DFT results

Rb2Tl4O7 (P-31m, no. 162)
functional: r²SCAN
calculated direct band gap: 0.44 eV

Cd2P2Se6 (R-3, no. 148)
functional: r²SCAN+rVV10
calculated band gap Eg: 1.6 eV
experiment: band gap = 2.28 eV (rhombohedral)

CaAgCuF6 (R-3, no. 148)
functional: r²SCAN
density ρ: 4.11 g/cc
signed distance to the hull of all other phases (positive above): 86 meV per atom
cohesive energy per atom: 3.97 eV/atom

RbCrF6 (R-3, no. 148)
functional: r²SCAN+U fit to orders, mean field
mean-field estimate of the Curie point from Jij fitted to spin-configuration energies: 1 K

Nb3VS6 (P6322, no. 182)
functional: r²SCAN+rVV10
volume per atom: 18 A^3/atom

BaZn2(PO4)2 (P-3, no. 147)
functional: r²SCAN
volume per atom: 15 A^3/atom
experiment: BaZn2(PO4)2 (P21/c): volume = 14.78 Å³/atom (diffraction)

Nd2PdO4 (I4/mmm, no. 139)
functional: r²SCAN
volume per atom: 14 A^3/atom

NaLiGa2Te4 (I222)
functional: HSEsol
volume per atom: 27 A^3/atom

KGe3NbO9 (P-6c2, no. 188), compare: mixture
functional: LDA
volume in the local-density approximation: 14.84 A^3/atom
E_form calculated within the LDA: -2.241 eV/atom

EuB2O4 (Aea2, no. 41)
functional: r²SCAN
remark: the magnetic order is undecided
net magnetization: 1.0 μB/atom

CsNa4Cl5 (Pmmn)
functional: r²SCAN+rVV10
volume per atom: 25 A^3/atom

FeO(OH) (P212121, no. 19)
functional: r²SCAN+U
formation energy per atom: -1.4 eV/atom
experiment: FeO(OH) (goethite (α), Pnma): formation enthalpy = -559.3 kJ/mol (298 K)

MgBrCl (P21/c, no. 14)
functional: DD-RSH-CAM with spin-orbit coupling
calculated band gap Eg: 7.9 eV

NaCl-type EuSe
functional: HSE
volume per atom: 30 A^3/atom
experiment: volume = 29.66 Å³/atom (diffraction)

Th2Si (I4/mcm, no. 140)
functional: r²SCAN
density ρ: 9.99 g/cc
signed distance to the hull of all other phases (positive above): 15 meV per atom
cohesive energy per atom: 6.07 eV/atom
density of states at the Fermi energy: 0.58 per eV per atom

TaMnGe (Pnma, no. 62)
functional: r²SCAN
anisotropy field μ0H_A (self-consistent r2SCAN): 6.5 T
magnetic hardness parameter κ (self-consistent r2SCAN): 2.38
self-consistent r2SCAN energy-product limit: 64 kJ/m³
magnetic polarization (J = μ_0M) from r2SCAN: 0.57 T